Computed values

crystal, space group, case, method, remark, result, experimental value
MnFe₈Pd₃, "Pmmm, orthorhombic", -, SevenNet-0 (machine-learned potential), -, formation energy per atom 0.0 eV per atom, -
TaPt₂Al₂Ge, "I4/mmm, tetragonal", -, HISS+SOC, -, calculated band gap Eg 0.0 eV, -
HfO2, Pca21, -, HSE06, -, atomic volume 11 Å³ per atom, HfO2 (P21/c): volume = 11.53 Å³/atom (diffraction)
Na2Hg2GeSn, P-6m2, -, r2SCAN, -, atomic volume 24 Å³ per atom, -
In₃AlN₂As₂, "Cm, monoclinic", -, vdW-DF-cx, -, calculated band gap Eg 0.0 eV, -
Ba₃AsClBr₂, "P4/mmm, tetragonal", -, PET-OMat-S (machine-learned potential), -, isotropic shear modulus μ (Hill approximation) 15.56 GPa; Young's modulus (Voigt–Reuss–Hill average) 38.78 GPa; elastic stiffness constant C11 63.41 GPa; elastic stiffness constant C12 7.25 GPa; elastic stiffness constant C13 6.70 GPa; elastic stiffness constant C33 60.92 GPa, -
NpNi₂Si₂, "I4/mmm, tetragonal", +1.5% biaxial strain parallel to (110), r2SCAN, -, magnetic moment per atom 0.1 μB per atom, -
BaLaFeSnO₆, "Pc, monoclinic", -, r²SCAN+rVV10, not the ground state, magnetic moment per atom 0.5 μB per atom, -